Simulation summary

We ran TM on orthorhombic SnHf$_2$SiO$_8$ in Cmmm and found that its electron effective mass is 0.40 m_e.

When rhombohedral ScGeSbTe$_4$ in R3m ((0001) plane strained biaxially by +1.5%) is calculated with rVV10 (remark: doubtful: the gap is so narrow that the bands may be crossed or inverted), the calculated band gap is 0.12 eV.

We ran PBEsol on monoclinic CdHgZn$_2$S$_4$ in Cm (+1.5% uniaxial deformation along [010], cell otherwise fixed) and found that its lowest optical phonon at the zone centre (negative if imaginary) is 30.80 cm⁻¹.

When rhombohedral PbSnSSe in R3m ((0001) plane strained biaxially by -3%) is calculated with r²SCAN (remark: doubtful), the volume is 26.1 Å³/atom.

When trigonal Cd$_2$BeSSe$_2$ in P3m1 is calculated with PBEsol, the elastic Debye temperature is 231.0 K.

We ran LDA on tetragonal Nb$_2$Pt in I4/mcm and found that its density of states within about 0.2 eV of the Fermi level is 0.969 states/eV per atom.

When orthorhombic InGa$_3$As$_2$P$_2$ in Amm2 is calculated with PBEsol, the lowest optical phonon at the zone centre (negative if imaginary) is 46.77 cm⁻¹, the mean lattice thermal conductivity at 300 K is 22.66 W/(m K) and the mean lattice thermal conductivity at 300 K with a single isotope of each element is 22.95 W/(m K).

We ran HSE06 on BaCu2AlS4 in I-42m and found that its volume is 21.1 Å³/atom.

We ran PBEsol+DMFT on tetragonal Ir$_2$RhZn in I$\bar{4}$m2 and found that its largest lasting moment of a d shell in the paramagnet is 0.025 μB, its largest instantaneous moment of a d shell is 1.218 μB and its mass enhancement of the quasiparticles is 1.047.

We ran MACE-MPA-0 (machine-learned potential) on monoclinic CsRbThBaS$_4$ in P2/m and found that its lowest optical phonon at the zone centre (negative if imaginary) is 41.52 cm⁻¹.

When monoclinic PSe$_2$ in C2 is calculated with optPBE-vdW, the volume is 27.9 Å³/atom.

We ran PET-OMat-S (machine-learned potential) on CoPtGe2Si2 in R-3m (remark: without LO-TO splitting) and found that its highest zone-center phonon is 297 cm-1.

When BaMg2P2O8 in P-3 is calculated with HSE06, the calculated smallest direct gap is 6.636 eV.

When tetragonal silicon(IV) sulfide (uniaxial strain ε = +1.5% along [110]) is calculated with HSE12s, the volume is 22.4 Å³/atom. In experiments on unstrained SiS2 (I-42d), the volume is 21.34 Å³/atom (diffraction).

We ran SCAN on tetragonal Ti$_2$MoCu in P4/mmm and found that its volume is 15.0 Å³/atom.

When orthorhombic Ti$_3$Mo$_5$ in Fmmm is calculated with HSEsol, the volume is 15.2 Å³/atom.

We ran r²SCAN on triclinic In$_2$SnTe$_2$S$_3$ in P1 and found that its volume is 35.5 Å³/atom.

We ran r²SCAN on CsCdTlF4 in I4mm and found that its volume is 20.2 Å³/atom.

When MgAs4O8 in P-1 is calculated with OFR2 (remark: doubtful), the hole mass (harmonic mean over directions) is 1.525 m_e.

We ran HSE06 on tetragonal Mg$_2$TiCd in P4/mmm (remark: not the ground state) and found that its magnetic moment is 0.52 μB/atom.

When YSi2 in P6/mmm (+0.8% uniaxial strain along [0001]) is calculated with LDA, the density of states within about 0.2 eV of the Fermi level is 0.567 states/eV per atom, the mean Fermi velocity is 7.086 10⁵ m/s, the energy relative to the unstrained cell is 0.596 meV/atom and the uniaxial stress, positive in tension is 1.004 GPa.

We ran LDA on tetragonal IrNiCu in I4mm and found that its volume is 11.8 Å³/atom.

When orthorhombic RuAl$_7$ in Fmmm is calculated with PBEsol, the lowest optical phonon at the zone centre (negative if imaginary) is 139.1 cm⁻¹, the electron-phonon coupling constant λ is 0.427 and the electrons' mean free path at 300 K is 9.398 nm.

We ran HSE06 on Ti2NbAu in Fm-3m (remark: without LO-TO splitting) and found that its highest zone-center phonon is 238 cm-1.

When monoclinic Sr$_2$SnPbSi in Pm ((010) plane strained biaxially by -2.4%) is calculated with r²SCAN, the lowest optical phonon at the zone centre (negative if imaginary) is 51.10 cm⁻¹.

When rhombohedral WRu$_3$Si$_4$ in R3 is calculated with SevenNet-l3i5 (machine-learned potential), the lowest optical phonon at the zone centre (negative if imaginary) is 104.7 cm⁻¹.

We ran WC on zinc-blende ZnSe in F$\bar{4}$3m and found that its calculated band gap is 1.12 eV. In experiments on it, the band gap is 2.82 eV (zincblende, direct).

When HgGa2Se2 in R-3m is calculated with PBEsol (remark: doubtful: it relaxed to a cell whose proportions differ from the given one's by over 8%), the lowest optical phonon at the zone centre (negative if imaginary) is 16.50 cm⁻¹, the mean electronic relative permittivity is 8.582 and the long-wavelength refractive index (mean over directions) is 2.929.

When rhombohedral RbBrF$_2$ in R$\bar{3}$m is calculated with PBEsol, the volume is 27.0 Å³/atom.

When orthorhombic LaScSe$_2$O$_2$ in Aea2 is calculated with HSE06, the formation energy is -2.55 eV/atom.

When monoclinic CsK$_4$H$_5$ in C2/m (-1.5% biaxial strain parallel to (001), zero out-of-plane strain) is calculated with sX-LDA, the calculated smallest direct gap is 3.273 eV.

We ran PET-OMAD-S (machine-learned potential) on SrCuAs in P63/mmc and found that its shear modulus (Hill average) is 40.97 GPa, its Young's modulus (Hill average) is 100.0 GPa, its elastic constant C11 is 140.2 GPa, its elastic constant C12 is 36.36 GPa, its elastic constant C13 is 31.92 GPa and its elastic constant C33 is 77.69 GPa.